Calculated properties

HfNTiZr2 (space group Pmmm, #47) by hybrid DFT (HSE06) -> calculated energy band gap 0.00 eV
Ca3SSe2 (space group P-3m1, #164) by DFT (r2SCAN) -> softest optical mode frequency at q = 0 (negative if unstable) 99.02 cm-1, direction-averaged lattice contribution to the thermal conductivity at 300 K 8.926 W/(m·K), lattice contribution to the thermal conductivity normal to the c axis at 300 K 9.344 W/(m·K), κ_L,c(300 K) 8.089 W/(m·K), lattice thermal conductivity (κ_xx + κ_yy + κ_zz)/3 at 300 K with one isotope per element 9.466 W/(m·K)
cadmium diarsenide (CdAs2) (space group I4122, #98), -2.4% uniaxial deformation along [110], cell otherwise fixed by hybrid DFT (HSE06) -> calculated E_g^dir 1.487 eV
IrRh5W2 (space group Amm2, #38) by PET-OMat-S (machine-learned potential) -> bulk modulus B 303 GPa
BaMgTe2 (space group R-3m) by hybrid DFT (HSE06) -> enthalpy of formation -1.43 eV atom⁻¹
Ag3CuSe6Si2 (space group P1, #1), 1 GPa by hybrid DFT (HSE06) -> cell volume per atom 23.5 Å³/atom
KNaO5S2 (space group P21/m, #11) by DFT (PBEsol) -> bulk modulus B 14 GPa
GaAs (space group P42/mnm) by DFT-LDA -> cell volume per atom 23.5 Å³/atom [expt.: GaAs (F-43m): volume = 22.59 Å³/atom (diffraction)]
MgCuInTe2S (space group Cm) by HISS -> m_h* (harmonic average over directions) 0.542 m_e, MgCuInTe3–MgCuInS3 mixing energy (Cm endmembers as reference) 46.48 meV atom⁻¹
AsAuSr (space group P63/mmc, #194) by N12 -> cell volume per atom 24.1 Å³/atom
AsGaInP (space group P3m1, #156), (10-10) plane strained biaxially by +1.6% by DFT (r2SCAN) -> cell volume per atom 24.8 Å³/atom
AlGaV6 (space group Pm-3, #200), at the lattice parameters of V6AlSn by WC -> calculated energy band gap 0.00 eV
Mg3BN3 (space group P4/mmm), -3% biaxial strain in the (001) plane by DFT (r2SCAN) -> softest optical mode frequency at q = 0 (negative if unstable) 151.9 cm-1, direction-averaged lattice contribution to the thermal conductivity at 300 K 28.30 W/(m·K), lattice contribution to the thermal conductivity normal to the c axis at 300 K 32.67 W/(m·K), lattice thermal conductivity (κ_xx + κ_yy + κ_zz)/3 at 300 K with one isotope per element 29.37 W/(m·K)
TiRuAl2 (space group Fm-3m) by DFT (PBEsol) -> cell volume per atom 14.3 Å³/atom
C3W2Zr2 (space group R-3m, #166) by hybrid DFT (HSE06) -> cell volume per atom 12.5 Å³/atom
Ru3W (space group P63/mmc, #194), at the lattice parameters of TaRu3 by hybrid DFT (HSE06) -> softest optical mode frequency at q = 0 (negative if unstable) 28.57 cm-1
Au2CuHf (space group P4/mmm, #123) by DFT (r2SCAN) -> softest optical mode frequency at q = 0 (negative if unstable) 74.65 cm-1
PdRb2Te2 (space group Immm, #71) by SCAN -> calculated energy band gap 0.79 eV
PPdY (space group P63/mmc, #194) by HISS -> cell volume per atom 18.6 Å³/atom
Heusler Cu2InSc by MS-PBEl -> density of states within about 0.2 eV of the Fermi energy 0.359 states/eV per atom, average v_F 6.281 10⁵ m/s
Cd2MgO3 (space group P-3m1, #164), (0001) plane strained biaxially by -1.5% by PBEsol+D3(BJ) -> calculated E_g^dir 0.632 eV
Si3Sn (space group Cm, #8), (001) plane strained biaxially by +1.5% by r2SCANh -> calculated E_g^dir 1.217 eV
Ti6PdPb (space group Pm-3) by DFT (r2SCAN) -> polycrystalline longitudinal sound velocity 5.475 km s⁻¹, polycrystalline shear wave velocity 3.018 km s⁻¹, elastic-constant Debye temperature T_D 388.1 K
Ir5Pt3 (space group P4/mmm, #123) by vdW-DF3-opt2 -> enthalpy of formation 0.07 eV atom⁻¹
AuBa4Cu3 (space group P-6m2, #187) by hybrid DFT (HSE06) -> enthalpy of formation -0.23 eV atom⁻¹
BeZn2STe2 (space group P63mc), +1.5% biaxial strain in the (11-20) plane by PET-OMAD-S (machine-learned potential) (remark: without LO-TO splitting) -> highest Γ-point phonon frequency 552 cm-1
Ag3F3O3W (space group R3, #146) by DFT (PBEsol) -> m_e* 0.64 m_e
cubic perovskite BaMoO3, [001] axis strained uniaxially by +1% by DFT (r2SCAN) (remark: without LO-TO splitting) -> highest Γ-point phonon frequency 539 cm-1
AgAu3Sc2 (space group P4mm, #99) by WC -> density of states within about 0.4 eV of the Fermi energy 0.356 states/eV per atom
AgAu2Zn (space group P4/mmm, #123) by DFT (PBEsol) -> cell volume per atom 16.0 Å³/atom
Co2CuHf (space group P4/mmm, #123), at the lattice parameters of HfRh2Cu by MACE-MPA-0 (machine-learned potential) (remark: without LO-TO splitting) -> highest Γ-point phonon frequency 165 cm-1
Cd2Zn2SeTe3 (space group R3m) by Stillinger-Weber (force field) -> softest optical mode frequency at q = 0 (negative if unstable) 38.79 cm-1